DFT results

With DD-r²SCANH, we obtain for wurtzite BeO (space group P63mc) (at 4 GPa) a computed E_g of 11.72 eV. When BeO (P63mc) at ambient pressure is measured, the band gap is 10.6 eV. Calculations on Nb6CN5 (space group Amm2, orthorhombic) with hybrid DFT (HSE06) yield a computed E_g of 0.00 eV. Calculations on Na2HgSiS4 (space group I-42m, tetragonal) (at the lattice parameters of Na2HgSiSe4) with hybrid DFT (HSE06) yield a computed E_g of 1.74 eV. With HSEsol, we obtain for Tl2Ga2AlAs5 (space group R3m, rhombohedral) (at the lattice parameters of Tl2Ga2AlSb5) a computed E_g of 0.00 eV. With DFT (r2SCAN), we obtain for Au2Ag2SnSb (space group I4mm, tetragonal) (at the lattice parameters of Au2Cu2SnSb) a computed E_g of 0.00 eV. With DFT (r2SCAN), we obtain for AgAlO2 (space group P63/mmc, hexagonal) (under uniaxial strain of +0.75% in the [1-100] direction) a computed E_g of 1.90 eV. In the lab, unstrained AgAlO2 (β, cristobalite type) shows a band gap of 2.95 eV. Calculations on TlI (space group Fm-3m) with PBEsol+SOC yield a computed E_g of 1.46 eV. In experiments on TlI (Cmcm), the band gap is 2.79 eV. Calculations on SbSI (space group P3m1, trigonal) with r²SCAN0 yield a computed E_g of 2.82 eV. As measured, SbSI (paraelectric orthorhombic Pnma) has a band gap of 1.89 eV (single crystal, 300 K, optical absorption spectroscopy). With hybrid DFT (HSE06), we obtain for Ag4Cd2Si2SeS7 (space group Pm, monoclinic) a computed E_g of 1.97 eV. Calculations on CaPbHf2O6 (space group Imm2, orthorhombic) with RS-DDH+SOC yield a computed E_g of 4.46 eV. With DFT (r2SCAN), we obtain for Ti2SiN (space group P63/mmc, hexagonal) a computed E_g of 0.00 eV. Calculations on ScCoNiB2 (space group I-4m2) (on the lattice of YCoNiB2) with DFT (PBEsol) yield a computed E_g of 0.00 eV.